Within rev-vdW-DF2, TaSeS in P3m1 is found to have a volume of 21 Å³ per atom. Within GGA-PBE, NiAs-type NiBi in P6_3/mmc is found to have a volume of 20 Å³ per atom. Within r2SCAN meta-GGA, Li2SrO2 (lithium strontium oxide) in P-3m1 is found to have a volume of 12 Å³ per atom. AlN (aluminum nitride) was studied in r2SCAN+rVV10, where its volume equals 10 Å³ per atom. Measurements on it find a volume of 10.43 Å³/atom (diffraction). Ca6IrPt2 in P-62m was studied in r2SCAN meta-GGA, where its volume equals 25 Å³ per atom. Within GGA-PBE, intermetallic Th10Sn7 in P-31m is found to have a volume of 31 Å³ per atom. YMo2 in Fd-3m was studied in GGA-PBE, where its volume equals 20 Å³ per atom. BaAuAs in P63/mmc was studied in r2SCAN+rVV10, where its volume equals 27 Å³ per atom. Within r2SCAN+rVV10, Ca2PCl in C2/c is found to have a volume of 25 Å³ per atom. Within r2SCAN+rVV10, zinc-blende GaP in F-43m is found to have a volume of 20 Å³ per atom. In the lab, it shows a volume of 20.24 Å³/atom (diffraction). Within r2SCAN meta-GGA, Zr3N4 in P2/c is found to have a volume of 14 Å³ per atom. Experiment gives Zr3N4 (I-43d) a volume of 10.94 Å³/atom (diffraction). Within r2SCAN meta-GGA, Li3Ir4Ga8 in Pm-3m is found to have a volume of 14 Å³ per atom. Within r2SCAN meta-GGA, Ac3Al3Si3O12N2 in C2 is found to have a volume of 13 Å³ per atom. Within r2SCAN meta-GGA, intermetallic PtPb in P6_3/mmc is found to have a volume of 22 Å³ per atom. In experiments on it, the volume is 21.49 Å³/atom (diffraction). Within r2SCAN+rVV10, Pt3B2 (platinum boride) in R-3c (treated as non-magnetic) is found to have a volume of 12 Å³ per atom. Ra3CoScO6 (radium cobalt scandium oxide) in Aea2 was studied in r2SCAN meta-GGA, where its volume equals 17 Å³ per atom. Ba3PdO (barium palladium oxide) in Pnma was studied in r2SCAN+rVV10, where its volume equals 29 Å³ per atom. Within r2SCAN+rVV10, ordered Ga0.8Al0.2As in I-4 is found to have a volume of 23 Å³ per atom. CsAlTe2 in C2/c was studied in r2SCAN+rVV10, where its volume equals 40 Å³ per atom. Within r2SCAN meta-GGA, Hf2In2N (hafnium indium nitride) in P-3m1 is found to have a volume of 18 Å³ per atom. chalcopyrite BeCN2 was studied in r2SCAN meta-GGA, where its volume equals 6 Å³ per atom. Within r2SCAN meta-GGA, Ba2PdH (barium palladium hydride) in I4_1/amd is found to have a volume of 30 Å³ per atom. Within r2SCAN+rVV10, Sc3Hf5Sb4 (scandium hafnium antimonide) in Amm2 is found to have a volume of 23 Å³ per atom. intermetallic ReOsIr2 in Pmma (treated as non-magnetic) was studied in r2SCAN meta-GGA, where its volume equals 14 Å³ per atom. Within r2SCAN meta-GGA, intermetallic Ba4Ca2Al9 in R-3m is found to have a volume of 27 Å³ per atom. K3CoO4 (potassium cobalt oxide) in I-42m was studied in r2SCAN+U, where its volume equals 18 Å³ per atom. LaPdSb (lanthanum palladium antimonide) in P6_3mc was studied in r2SCAN meta-GGA, where its volume equals 26 Å³ per atom. chalcopyrite CuAlS2 in I-42d was studied in HSE06+D3, where its volume equals 18 Å³ per atom. When it is measured, the volume is 18.57 Å³/atom (diffraction). BaSiAs2 in I-42d was studied in r2SCAN meta-GGA, where its volume equals 27 Å³ per atom. intermetallic LaLuMg2 in Fm-3m was studied in r2SCAN meta-GGA, where its volume equals 29 Å³ per atom. PdSeO4 in C2/c was studied in r2SCAN meta-GGA, where its volume equals 15 Å³ per atom. Within r2SCAN meta-GGA, Zr3Sn8O22 (zirconium tin oxide) in P2_1 is found to have a volume of 12 Å³ per atom.